Calculated properties

rev-vdW-DF2 run on Mo2SeTe3 (P3m1), Cl substituting for Te (site 1 of 3), 1 in 12 finished: lattice constant a = 3.446 Å, lattice constant c = 13.81 Å, mean distance from the doped site to its 3 nearest neighbours = 2.490 Å, change in volume per atom = -1.533 %
r2SCAN+D3(BJ) run on In4TeSeS2 (Pm) finished: lattice constant a = 6.934 Å, lattice constant b = 4.020 Å, lattice constant c = 8.837 Å, density = 5.067 g/cm³, mean distance to the nearest neighbour = 2.584 Å, β of the conventional cell = 103.8 °
PBE+D3(BJ) run on indium oxide bromide (Pmmn) finished: lattice constant a = 3.656 Å, lattice constant b = 4.084 Å, lattice constant c = 8.691 Å, density = 5.394 g/cm³, mean distance to the nearest neighbour = 2.328 Å, mean spacing of the layers = 8.691 Å; vs expt.: a = 3.611 Å (quoted from ICSD 24059, on the paper's own axes)
PBE run on NaCl-type potassium iodide finished: lattice constant a = 7.187 Å; vs expt.: a = 7.066 Å (fcc, 298 K)
PBEsol run on HgZn2SeTe2 (Cm), (10-10) biaxial strain ε_∥ = +4.5%, ordered-cell indexing finished: lattice constant a = 7.184 Å, lattice constant b = 4.501 Å, lattice constant c = 10.98 Å
PBEsol run on TaNbCo6 (P4/mmm) finished: lattice constant a = 5.070 Å, lattice constant c = 3.585 Å, density = 11.30 g/cm³, mean distance to the nearest neighbour = 2.533 Å, mean distance from Nb to its 12 nearest neighbours = 2.534 Å
PBE+D3(BJ) run on In5GaSe6 (Cm) finished: lattice constant a = 16.69 Å, lattice constant b = 3.988 Å, lattice constant c = 12.36 Å, density = 5.429 g/cm³, mean distance to the nearest neighbour = 2.612 Å, β of the conventional cell = 123.8 °
PBE run on LiAuSn (P63/mmc) finished: lattice constant a = 4.743 Å, lattice constant c = 6.144 Å; vs expt.: a = 4.671, c = 6.037 Å (X-ray diffraction)
PBE run on Zr3Ti4N7 (Immm), tin-for-titanium substitution (site 2 of 2), Sn doping level: 12.5% finished: lattice constant a = 3.148 Å, lattice constant b = 4.462 Å, lattice constant c = 22.00 Å, mean distance from the doped site to its 6 nearest neighbours = 2.229 Å, change in volume per atom = 2.567 %
PBE run on HfWO5 (Pm) finished: lattice constant a = 3.914 Å, lattice constant b = 3.825 Å, lattice constant c = 6.659 Å, density = 7.470 g/cm³, mean distance to the nearest neighbour = 1.906 Å, mean distance from W to its 6 nearest neighbours = 1.937 Å
r2SCAN+rVV10 run on Pb2Bi2Te5 (P-3m1) finished: lattice constant a = 4.454 Å, lattice constant c = 18.44 Å; vs expt.: a = 4.46, c = 17.5 Å (hexagonal)
r2SCAN run on elpasolite Rb2NaYF6 (Fm-3m), Zr substituting for Y, 1 in 4 finished: lattice constant a = 8.794 Å, mean distance from the doped site to its 6 nearest neighbours = 2.121 Å
r2SCAN run on CdBe4Au3 (R3), zinc-for-beryllium substitution (13-fold site), Zn doping level: 6.25% finished: lattice constant a = 6.595 Å, lattice constant c = 8.629 Å, mean distance from the doped site to its 13 nearest neighbours = 2.838 Å, change in volume per atom = 1.763 %
LDA run on barium carbonate (Pnma) finished: lattice constant a = 6.167 Å, lattice constant b = 5.273 Å, lattice constant c = 8.893 Å, density = 4.532 g/cm³, mean distance to the nearest neighbour = 1.570 Å, shortest distance between two atoms = 1.291 Å; vs expt.: a = 5.31 Å (oP20, on the paper's own axes), density = 4.3 g/cm³ (synthetic)
PBEsol run on antiperovskite Ca3PbO, fluorine-for-oxygen substitution, sublattice concentration 1/7 finished: lattice constant a = 4.820 Å, mean distance from the doped site to its 6 nearest neighbours = 2.510 Å, change in volume per atom = 1.004 %
PBEsol run on B2 FeCo (Pm-3m) finished: lattice constant a = 2.799 Å; vs expt.: a = 2.86 Å (wairauite)